Computed values

We ran SevenNet-l3i5 (machine-learned potential) on Ti3MoN2 (Imm2) and found that its Hill shear modulus is 87.96 GPa, its Hill Young's modulus EH is 230.6 GPa, its Poisson's ratio (Voigt–Reuss–Hill average) is 0.311, its longitudinal acoustic velocity (polycrystalline average) is 7.325 km s⁻¹, its vt (polycrystal) is 3.839 km s⁻¹ and its θD from the mean sound velocity is 552.2 K.
We ran GFN1-xTB (tight binding) on 3R-MoSe2 (remark: doubtful: it relaxed to a cell whose proportions differ from the given one's by over 8%) and found that its Hill shear modulus is 20.18 GPa, its Hill Young's modulus EH is 52.43 GPa, its C11 is 127.6 GPa, its C12 is 31.86 GPa, its C13 is 9.86 GPa and its C33 is 63.47 GPa.
When monoclinic ordered Ga0.4Al0.6P0.4As0.6 (#8) is calculated with GFN1-xTB (tight binding), the Hill shear modulus is 33.14 GPa and the Hill Young's modulus EH is 85.08 GPa.
We ran PET-OMat-S (machine-learned potential) on tetragonal ordered LiZn0.5Cd0.5P (#115) and found that its Hill shear modulus is 43.16 GPa, its Hill Young's modulus EH is 103.0 GPa, its C11 is 115.3 GPa, its C12 is 23.15 GPa, its C13 is 29.44 GPa and its C33 is 108.4 GPa.
We ran DFT-LDA on gray As (R-3m) and found that its Hill shear modulus is 47.05 GPa, its Hill Young's modulus EH is 113.5 GPa, its C11 is 165.7 GPa, its C12 is 39.24 GPa, its C13 is 34.80 GPa and its C33 is 73.38 GPa. As measured, it has a Young's modulus of 75.8 GPa, a C11 of 130 GPa (trigonal, single crystal, 298 K), a C12 of 30.3 GPa (trigonal, single crystal, 298 K), a C13 of 64.3 GPa (single crystal, ultrasonic pulse echo) and a C33 of 59.11 GPa (295 K, quoted from Pace et al.).
We ran DFT (PBE) on tetragonal GeSi11 (#115) and found that its Hill shear modulus is 61.69 GPa, its Hill Young's modulus EH is 149.6 GPa, its C11 is 176.8 GPa and its C12 is 28.48 GPa.
We ran PET-OMat-S+D3(BJ) (machine-learned potential) on rhombohedral ordered GaTe0.5S0.5 (#160) and found that its Hill shear modulus is 16.03 GPa, its Hill Young's modulus EH is 40.48 GPa, its C11 is 80.92 GPa, its C12 is 21.60 GPa, its C13 is 9.68 GPa and its C33 is 36.10 GPa.
We ran MACE-MPA-0 (machine-learned potential) on tetragonal RuTiO4 (#109) and found that its Hill shear modulus is 75.29 GPa, its Hill Young's modulus EH is 202.6 GPa, its C11 is 389.8 GPa, its C12 is 86.03 GPa, its C13 is 173.7 GPa and its C33 is 322.7 GPa.